Simulation summary

* orthorhombic WIrO₄ (space group Cmmm, no. 65), -2.4% uniaxial strain along [010]: DFT-LDA density of states within about 0.2 eV of the Fermi energy 0.284 states/eV per atom, E(ε) − E(0) 9.102 meV per atom, uniaxial stress (+ tensile, − compressive) -10.29 GPa
* cubic perovskite SRO, at 5 GPa: GGA-PBEsol density of states within about 0.2 eV of the Fermi energy 0.644 states/eV per atom, degree of spin polarisation around EF 8.94 %, largest atomic spin magnetic moment 0.617 μ_B; vs experiment: SrRuO3 (Pnma) at ambient pressure: ordered moment 1.4 μB (for Ru, neutron powder diffraction)
* trigonal Cd₂Bi₂Te₅ (space group P3̄m1, no. 164), -0.75% uniaxial strain along [1-100]: DFT-LDA (remark: doubtful) density of states within about 0.2 eV of the Fermi energy 0.076 states/eV per atom
* trigonal WSnHfSe₆ (space group P3m1, no. 156): LAK density of states within about 0.2 eV of the Fermi energy 0.194 states/eV per atom
* trigonal WTiS₂Se₂ (space group P3m1, no. 156), at 3 GPa: vdW-DF-cx density of states within about 0.2 eV of the Fermi energy 0.310 states/eV per atom
* IrCu2Al3 (space group Fmm2), at 6 GPa: GGA-PBEsol density of states within about 0.2 eV of the Fermi energy 0.312 states/eV per atom
* monoclinic ordered TiSi₀.₇₅Ge₀.₂₅ (space group P2/m, no. 10), +0.75% uniaxial strain along [100]: DFT-LDA density of states within about 0.2 eV of the Fermi energy 0.544 states/eV per atom
* Cu2SiP2 (space group Pmmm), at 5 GPa: GGA-PBE (remark: doubtful) density of states within about 0.2 eV of the Fermi energy 0.411 states/eV per atom
* hexagonal GaGeN₂ (space group P6₃/mmc, no. 194): GGA-PBE density of states within about 0.2 eV of the Fermi energy 0.344 states/eV per atom
* orthorhombic Ti₂CuAl (space group Cmmm, no. 65), at 4 GPa: r2SCAN meta-GGA density of states within about 0.2 eV of the Fermi energy 0.905 states/eV per atom, mean carrier speed at the Fermi energy 3.250 10⁵ m/s
* YbTlSSe (space group R3m): revPBE density of states within about 0.2 eV of the Fermi energy 1.791 states/eV per atom, mean carrier speed at the Fermi energy 1.053 10⁵ m/s
* cubic Ag₃In (space group Pm3̄m, no. 221), on the lattice of Cd3In: WC density of states within about 0.2 eV of the Fermi energy 0.364 states/eV per atom
* tetragonal Ag₃Al₅ (space group P4/mmm, no. 123): r2SCAN meta-GGA density of states within about 0.2 eV of the Fermi energy 0.326 states/eV per atom
* orthorhombic AlMoRhCo (space group Pmmm, no. 47), at 7.5 GPa: r2SCAN meta-GGA density of states within about 0.2 eV of the Fermi energy 0.832 states/eV per atom, mean carrier speed at the Fermi energy 3.199 10⁵ m/s, degree of spin polarisation around EF 13.47 %, largest atomic spin magnetic moment 1.508 μ_B
* orthorhombic YbSi (space group Cmcm, no. 63), +1% biaxial strain in the (100) plane: GGA-PBEsol density of states within about 0.2 eV of the Fermi energy 1.929 states/eV per atom
* rhombohedral ordered GdSe₀.₅Te₀.₅ (space group R3̄m, no. 166): GGA-PBEsol density of states within about 0.2 eV of the Fermi energy 0.949 states/eV per atom, mean carrier speed at the Fermi energy 2.061 10⁵ m/s, largest atomic spin magnetic moment 6.717 μ_B